Simulation summary

At the r2SCAN level, an I substitutional on Te (I_Te) (next to 3 Hg and 1 Mg) in ordered Mg₀.₅Hg₀.₅Se₀.₅Te₀.₅ (R3m) (1 in 8) shows a calculated width of the largest electronic gap close to EF of 0.450 eV and a calculated occupied-unoccupied gap of 0.000 eV.
At the rev-vdW-DF2 level, a P substitutional on Se (P_Se) in ordered GaTe₀.₅Se₀.₅ (R3m) (under -1.2% of biaxial strain in the (0001) plane (on the ordered crystal's own axes), 1 in 7) shows a calculated width of the largest electronic gap close to EF of 0.210 eV and a calculated occupied-unoccupied gap of 0.000 eV. In experiments on GaTe0.5Se0.5 (alloy, monoclinic, C2/m), the band gap is 1.8 eV (nanostructure, photoluminescence).